GW (G0W0@HSE06) run on AgCd2GaTe2S2 (Cm), start: HSE06 finished: calculated band gap Eg = 1.0 eV
DFT-HSE06 run on La3 O6 Y1 (No. 206) finished: calculated band gap Eg = 4.5 eV
DFT-r2SCAN run on cubic perovskite KZnF3 finished: calculated band gap Eg = 4.6 eV
GW (G0W0@r2SCAN) run on 8H-SiC (P63mc), start: r²SCAN finished: calculated band gap Eg = 3.0 eV; vs experiment: band gap = 2.86 eV (8H, indirect, exciton gap)
DFT-HSE06 run on As2 S1 Te2 (No. 14) finished: calculated band gap Eg = 1.2 eV
DFT-HSE06 run on K3 O7 Si2 Y1 (No. 194) finished: calculated band gap Eg = 5.2 eV
r2SCAN+rVV10 run on Ac1 H2 I1 (No. 164) finished: calculated band gap Eg = 3.1 eV
DFT-HSE06 run on B1 Li1 Mg1 N2 (No. 119) finished: calculated band gap Eg = 3.8 eV
DFT-r2SCAN run on In2 Mg1 Pr3 (No. 164) (remark: 4f levels left out) finished: calculated band gap Eg = 0.0 eV
DFT-HSE06 run on Mo4 Nd2 O15 (No. 2) (remark: 4f levels left out) finished: calculated band gap Eg = 4.0 eV
DFT-r2SCAN run on Hf3 Se2 (No. 139) finished: calculated band gap Eg = 0.0 eV
DFT-HSE06 run on GaAlN2 (Pna21) finished: calculated band gap Eg = 4.4 eV
DFT-HSE06 run on orthorhombic NaTaO3 (No. 62) finished: calculated band gap Eg = 4.2 eV; vs experiment: band gap = 4.0 eV (perovskite, powder, diffuse reflectance)
G0W0 with spin-orbit coupling run on InSeS (P21/c) finished: calculated band gap Eg = 2.2 eV
r2SCAN+rVV10 run on In3AlP4 (P-43m) finished: calculated band gap Eg = 1.7 eV; vs experiment: In3AlP4 (alloy, P63mc): band gap = 2.05 eV (nanostructure, 300 K, cathodoluminescence)
DFT-HSE06 run on Rb2InGe4As7 (Cm) finished: calculated band gap Eg = 0.1 eV